r2SCAN run on BaRhIn2 [#63] finished: magnetic moment per atom = 0.00 μB per atom
Meep, on r2SCAN with the gap of HSE06 run on Sr5Mn5O13 [#83] finished: extinction ratio of the wire grid at 193 nm = 26.6 dB, WGP transmission T (λ = 193 nm) = 30 %
r2SCAN+rVV10 run on Cu2Ga2TeS3 [#5] finished: ρ_calc = 5.01 g/cm³, energy relative to competing phases = 40 meV/atom, cohesion energy = 3.83 eV per atom
the study of a defect (r2SCAN, against HSE06's band edges) run on β-magnesium molybdate [#12], O vacancy finished: defect formation energy (DFE) with E_F at the center of the band gap, under defect-favoring growth conditions = 1.33 eV
isotropic Eliashberg theory in r2SCAN run on Y4ZrN5 [#87] finished: superconducting T_c within the isotropic approximation to Eliashberg theory = 0.2 K
r2SCAN+DMFT at 600 K with a fixed double counting run on TaFeB3 [#63] (remark: with mostly assumed scattering) finished: electronic thermal conductivity κ_e in the paramagnetic state at 600 K from DMFT = 20.2 W/(m·K)
r2SCAN+U run on (061) γ-iron(III) oxyhydroxide surface [#36] finished: surface energy per unit area = 0.71 J m⁻² [measured: FeO(OH) (lepidocrocite (γ), Cmcm): mean surface energy 0.62 J/m² (surface enthalpy, unhydrated surface)]
r2SCAN+rVV10 run on rock-salt NdSe [Fm-3m] finished: volume per atom = 26.4 Å³/atom [measured: volume 25.40 Å³/atom (diffraction)]